Simulation summary

At the PET-MAD-S 1.6+D3(BJ) (machine-learned potential) level, wolframite-type scandium orthotantalate [No. 13] shows a volume of 11.5 Å³ per atom.

At the MACE-MPA-0 (machine-learned potential) level, Al6MoNb [No. 187] shows a formation energy of -0.23 eV per atom.

In the lab, BPO4 (I-4) shows a density of 2.802 g/cm³ (high-cristobalite type, X-ray density) and a = 4.341, c = 6.637 Å (tetragonal, ordered low-cristobalite superstructure, powder X-ray diffraction). At the PBE level, cristobalite-type boron orthophosphate [No. 82] shows a density of 2.656 g/cm³, a mean distance to the nearest neighbour of 1.485 Å, a lattice constant a of 4.440 Å, a lattice constant c of 6.711 Å and a mean distance from the B site to its 4 nearest neighbours of 1.473 Å.

At the PBEsol level, GaInHgSe4 [No. 39] shows a volume of 26.5 Å³ per atom.

At the PBE level, ordered Hf0.5Zr0.5O2 [No. 115] ((001)-plane biaxial strain: +0.8%) shows an energy relative to the unstrained cell of 2.492 meV/atom and a mean in-plane stress, positive in tension of 4.369 GPa.

At the PBEsol level, W2TaO8 [No. 38] (under uniaxial strain of +1.6% in the [010] direction) shows a lattice constant a of 3.803 Å, a lattice constant b of 6.652 Å, a lattice constant c of 10.20 Å, a density of 8.704 g/cm³, a mean distance to the nearest neighbour of 1.912 Å and a longest distance from O to its first shell of neighbours of 2.123 Å.

At the rSCAN level, TaNb4C2N3 [No. 187] shows a volume of 11.2 Å³ per atom.

According to PBEsol, WNbSi4 [No. 12] has a density of states within about 0.2 eV of the Fermi level of 0.259 states/eV per atom.